HSE03 gives Pt3Cu in I4/mmm a calculated band gap of 0.00 eV.

HSE predicts that Hf3ZrCN2 in I4mm has a calculated band gap of 0.00 eV.

SG4 predicts that SrAg2PtGe in I4mm has a calculated band gap of 0.00 eV.

B3PW91 predicts that Sr3Sc2O5Te in P4/mmm has a calculated band gap of 3.63 eV.

r2SCAN+rVV10 predicts that Cu6SnMoSe4S4 in Imm2 has a calculated band gap of 0.53 eV.

HSE predicts that Sr2MoH2 in Fmmm has a calculated band gap of 0.00 eV.

rVV10 predicts that WV2S5Te in Cm has a calculated band gap of 0.00 eV.

rVV10 predicts that 1T-tantalum diselenide (-0.8% [11-20] uniaxial strain) has a calculated band gap of 0.00 eV. As measured, unstrained TaSe2 (P63/mmc) has a band gap of 0 eV (a metal, no gap).